Simulation summary

1. C14 Cr₂Ti: revPBE enthalpy of formation -0.1 eV per atom
2. rutile-type manganous fluoride: PBE0 (remark: the highest of several in any direction) zone-center LO phonon frequency 486 cm-1
3. V (Im-3m): vdW-DF2 c33 235 GPa, c44 10.8 GPa, c66 10.8 GPa; vs experiment: C44 = 42.6 GPa (bcc, 298 K)
4. marcasite-type osmium diphosphide: r2SCANh cell volume per atom 15 Å^3/atom; vs experiment: volume = 14.45 Å³/atom (120 K, diffraction)
5. hauerite (manganese disulphide): SCAN a 6.039 angstrom; vs experiment: a = 6.1 Å (cubic)
6. MgNi3C (Pm-3m): optB86b-vdW μ_spin(Ni) 0.00 μ_B
7. Al₂Mg₃Si₃O₁₂ garnet: HSE enthalpy of formation -3.0 eV per atom; vs experiment: formation enthalpy = -6286.5 kJ/mol (pyrope, 298 K, assessed for consistency with phase equilibria)
8. rocksalt columbium carbide (Fm3̄m): AM05 bulk modulus 324 GPa; vs experiment: bulk modulus = 296 GPa